formula	space group	system	theory	remark	result	experimental value
Sr2IrRhZn4	Amm2	+2.25% shear strain between [001] and [100]	hybrid DFT (HSE06)	-	near-Fermi-level density of states (DOS, window half-width ≈ 0.2 eV) 0.429 states/eV per atom; E_strained − E_unstrained 0.504 meV atom⁻¹; shearing stress 0.335 GPa	-
Ni2Cu7	Immm	-	DFT (PBEsol)	-	near-Fermi-level density of states (DOS, window half-width ≈ 0.2 eV) 0.668 states/eV per atom	-
EuI2	Pnma	-	DFT (PBEsol)	-	mean atomic volume 39.2 Å3/atom	volume = 41.82 Å³/atom (293 K, diffraction)
layered hexagonal MgMoN2	-	uniaxial [11-20] strain of +1%, laterally clamped	CHGNet 0.3.0+D3(BJ) (machine-learned potential)	-	E_strained − E_unstrained 1.085 meV atom⁻¹; applied uniaxial stress (σ > 0 for tension) 3.603 GPa	-
K2BaIrO4	I-4m2	(001)-plane biaxial strain: +1%	hybrid DFT (HSE06)	-	magnetic moment per atom 0.00 Bohr magnetons per atom	-
TiMn4Mo5	P4/mmm	-	DFT (r2SCAN)	doubtful	near-Fermi-level density of states (DOS, window half-width ≈ 0.2 eV) 0.986 states/eV per atom; DOS spin polarization near EF 40.54 %; modulus of rigidity (Hill average) 47.65 GPa; E_VRH 129.5 GPa; elastic tensor component C11 210.5 GPa; elastic tensor component C12 132.4 GPa	-
SnMoS2Se2	Pm	external pressure of 8 GPa	rVV10	-	mean atomic volume 20.2 Å3/atom	-
AuCu3-type YPt3	-	-	rev-vdW-DF2	without LO-TO splitting	highest-frequency Γ mode without LO–TO splitting 200 cm^-1	-
Pb4Sn3S6Se	Cm	uniaxial strain ∥ [010]: +2%	hybrid DFT (HSE06)	doubtful: the cell may not be fully relaxed	unit cell dimension a 13.93 Å; c-axis length 12.61 Å; shortest Pb–X distance (X in the first shell) 2.797 Å; maximum first-shell bond length around lead 3.212 Å; average lateral strain -0.626 %	-
In4Al2SbAs5	P3m1	-	PET-OMat-S+D3(BJ) (machine-learned potential)	-	mean atomic volume 27.5 Å3/atom	-
Ti6MnCo	I4/mmm	at 6 GPa	DFT (r2SCAN)	-	volumetric strain -3.924 %	-
ordered K2PtTe1.5Se0.5	Cm	(100)-plane biaxial strain: +1.6%	DFT (r2SCAN)	-	calculated minimum direct band gap 1.386 eV	-
La4HF3Cl8	Imm2	at 1.5 GPa	HSE12	-	calculated minimum direct band gap 5.925 eV	-
CsAgAu2Se2	P-1	-	DFT (r2SCAN)	-	mean atomic volume 32.2 Å3/atom	-
FeSi-type CrGe	-	-	rev-vdW-DF2	-	magnetic moment per atom 0.35 Bohr magnetons per atom	-
Hf2MnCdC	P4/mmm	-	HSE12s	doubtful: a missing or small moment may come from starting with too little spin, or none	near-Fermi-level density of states (DOS, window half-width ≈ 0.4 eV) 0.329 states/eV per atom	-
ordered ZnS0.5Se0.5	R3m	-	DFT (PBEsol)	-	electron effective mass m* 0.13 m_0	-
Nb6W5Ni	Immm	-	SevenNet-0 (machine-learned potential)	-	modulus of rigidity (Hill average) 35.98 GPa; E_VRH 102.8 GPa; Poisson's ratio from the Hill-averaged bulk and shear moduli 0.429; longitudinal sound speed in the polycrystalline material 4.766 km/s; polycrystalline shear wave velocity 1.685 km/s; Debye temperature from elastic constants 222.7 K	-
Ti3Te4	P6_3/m	-	HSEsol	-	mean atomic volume 25.1 Å3/atom	-
Fe3Au2	P4/mmm	-	DFT (LDA)	-	near-Fermi-level density of states (DOS, window half-width ≈ 0.2 eV) 1.034 states/eV per atom; DOS spin polarization near EF -59.92 %; maximum local spin moment 2.828 Bohr magnetons	-
Mo3Pd2	I4/mmm	-	PET-OMAD-S (machine-learned potential)	-	bulk elastic modulus 248 GPa	-
ordered Sr0.5Ca0.5HfO3	P4/mmm	cell parameters taken from SrPbHf2O6	rev-vdW-DF2	doubtful	hole conductivity effective mass (directional harmonic mean) 1.267 m_0	-
ordered CoPSe0.75S0.25	R3	cell parameters taken from Rh4P4Se3S	SCAN	-	calculated minimum direct band gap 1.422 eV	-
PF3	Ama2	(100) plane strained biaxially by +1.5%, remaining dimensions unchanged	PBEsol+D3	-	electron effective mass m* 1.72 m_0	-